We ran TASK on SnMg2S4 (space group I-42m) ((100) in-plane biaxial strain of +1.2%) and found that its calculated VBM–CBM gap is 3.83 eV. Measurements on unstrained SnMg2S4 (orthorhombic, Pnma) find a band gap of 2.05 eV (approximate).
When IrRu5 (space group P4/mmm) is calculated with r²SCAN, the average volume per atom is 13.7 Å^3/atom.
We ran vdW-DF-cx on Ti3Cu2Al (space group P4/mmm) and found that its density of electronic states g(E) within roughly 0.2 eV on either side of the Fermi level is 1.037 states/eV per atom.
When MgSnCd2O4 (space group Imm2) is calculated with LDA (remark: doubtful: it relaxed to a cell whose proportions differ from the given one's by over 8%), the average volume per atom is 14.5 Å^3/atom.
When Rb2HfClBr5 (space group I4mm) is calculated with DD-RSH-CAM, the calculated lowest direct bandgap is 5.938 eV.
When Ga2Zn2YNa (space group P-3m1) is calculated with SevenNet-l3i5 (machine-learned potential), the modulus of rigidity (Hill average) is 17.03 GPa, the Young's modulus E in the Hill approximation is 43.62 GPa, the elastic stiffness coefficient c11 is 97.42 GPa, the elastic stiffness coefficient c12 is 34.11 GPa, the elastic stiffness coefficient c13 is 20.40 GPa and the elastic stiffness coefficient c33 is 25.75 GPa.
When La2BaO2 (space group I4/mmm) ((110) in-plane biaxial strain of +1%) is calculated with r²SCAN, the average volume per atom is 35.3 Å^3/atom.
We ran PBEsol on SrTiV2O8 (space group P-3m1) (+3.6% biaxial strain in the (11-20) plane, other dimensions held) (remark: doubtful) and found that its directionally averaged hole effective mass (harmonic mean) is 2.187 m_e.
When Ag2Mg2Sr3P4 (space group P-3m1) is calculated with BLYP, the calculated VBM–CBM gap is 0.49 eV.
When C16H10HgN4S4 (space group C2) is calculated with PET-OMAD-S+D3(BJ) (machine-learned potential), the average volume per atom is 11.5 Å^3/atom. When it is measured, the volume is 12.51 Å³/atom (105 K, diffraction).
When indium bismuthide (space group P-6m2) (uniaxially strained by +2% along [0001]) is calculated with WC (remark: doubtful: the k-mesh, or the interpolation on it, may be too coarse), the density of electronic states g(E) within roughly 0.2 eV on either side of the Fermi level is 0.541 states/eV per atom.
We ran PET-OMat-S (machine-learned potential) on Al4Ni2PtIr (space group I4mm) and found that its modulus of rigidity (Hill average) is 54.63 GPa, its Young's modulus E in the Hill approximation is 148.6 GPa, its elastic stiffness coefficient c11 is 260.2 GPa, its elastic stiffness coefficient c12 is 100.7 GPa, its elastic stiffness coefficient c13 is 169.2 GPa and its elastic stiffness coefficient c33 is 192.8 GPa.
When La2SrTe2F4 (space group I4/mmm) is calculated with SevenNet-0+D3(BJ) (machine-learned potential), the E_form is -3.17 eV/atom.
When PtVTi2N (space group P4/mmm) ((110) in-plane biaxial strain of -1.5%) is calculated with PET-OMAD-S (machine-learned potential), the energy relative to the unstrained structure is 7.306 meV atom⁻¹ and the average of the two in-plane principal stresses (tension taken as positive) is -6.282 GPa.
We ran PBEsol on Cu4Co3Nb3 (space group P3m1) and found that its density of electronic states g(E) within roughly 0.2 eV on either side of the Fermi level is 0.907 states/eV per atom, its spin polarization ratio near the Fermi energy is -40.82 % and its max. atomic spin moment ms is 1.653 Bohr magnetons.
We ran SevenNet-0 (machine-learned potential) on Ge6Si5C3 (space group Cm) (+2% strain along [001], no Poisson relaxation) (remark: doubtful: it relaxed to a cell whose proportions differ from the given one's by over 8%) and found that its energy relative to the unstrained structure is 2.763 meV atom⁻¹ and its σ_uniaxial (tensile > 0) is 2.628 GPa.